DFT results

1. Na2CeMnO4 [I-4m2], neutral Mn vacancy: r²SCAN+U change of the net moment by a vacancy 3 μB
2. InSb$_3$Se$_6$ [P2$_1$/m]: r2SCAN density 5.47 g/cm³, energy above competing phases 11 meV/atom, cohesive energy 2.90 eV/atom
3. Cd3Se2S [Cc]: r²SCAN+rVV10 density 5.36 g/cm³, energy above competing phases 3 meV/atom, cohesive energy 2.82 eV/atom
4. CuHg2BS4 [I-4], neutral Cu vacancy: r2SCAN change of the net moment by a vacancy 0.00 μB
5. MgCu2 [Fd-3m], (331) surface: r2SCAN work function 3.83 eV
6. AlB2 [P6/mmm]: PBEsol calculated band gap 0.00 eV
7. YZr$_3$N$_4$ [Cmmm]: r2SCAN calculated band gap 0.00 eV
8. ZrTi2O6 [P1]: DD-RSH-CAM with spin-orbit coupling calculated excess of the least direct gap over the band gap by DD-RSH-CAM 0.02 eV
9. Sr$_4$Bi$_6$O$_{19}$ [I23], F at an interstitial site: r2SCAN (remark: with the framework broken) binding energy of one added F atom 1.81 eV
10. K$_3$Ag$_2$ [C2/c]: r2SCAN density 2.91 g/cm³, energy above competing phases 67 meV/atom, cohesive energy 1.59 eV/atom, states at Fermi level 0.35 per eV per atom
11. La$_2$ZnO$_4$ [Pnma]: r2SCAN depth of the self-trapped hole's level 1.39 eV, hole self-trapping energy 0.573 eV
12. Hf5ZrN3 [C2/m], (10-1) surface: r2SCAN surface energy 2.34 J/m²
13. low-temperature argyrodite Cu$_8$GeS$_6$: HSE06 calculated least direct gap 1.71 eV, calculated band gap with spin-orbit coupling 1.71 eV, density 5.28 g/cm³, energy above competing phases 25 meV/atom [expt.: density 5.28 g/cm³ (theoretical density from X-ray cell)]
14. CuMgInTe$_3$ [I$\bar{4}$2d], neutral Te vacancy defect, in the tellurium-rich limit: HSE06 formation energy 2.12 eV
15. UCoGa [P$\bar{6}$2m]: r2SCAN largest atomic moment 1.81 μB, magnetisation 0.37 T, size of the spin polarisation at Fermi level 6 % [expt.: saturation moment per atom 0.2167 μB (spontaneous magnetization)]
16. AgCuCdSiSe4 [I-4]: HSE06 with spin-orbit coupling calculated band gap 1.31 eV